First-principles data

compound  space group  lab value  method  calculated band gap [eV]
K3Cr4O8  R-3m  -  DFT-PBE  0.00
BeGaAlO4  R3m  -  DFT-HSE06  5.81
LiBPO₄F  #9  -  DFT-r2SCAN  7.13
Li₂AuBi  #63  -  DFT-r2SCAN  0.00
Tl₃VS₄  #217  band gap = 1.76 eV (cubic, photoconductivity)  DFT-HSE06  2.82
MgMn2O4  Imma  -  DFT-PBE  0.00
TaI₃Br₂  #2  -  DFT-HSE06  1.99
defect chalcopyrite ZnIn₂Se₄  -  band gap = 1.82 eV  r²SCANh  2.05
NaFeO₂  #122  -  r²SCAN+U+rVV10  3.47
Ca3Mn2ZnP4  P3m1  -  r²SCAN+rVV10  0.00
TlAgSe  #198  -  DFT-HSE06  1.64
Ga2HfS4  P63/mmc  -  DFT-HSE06  1.32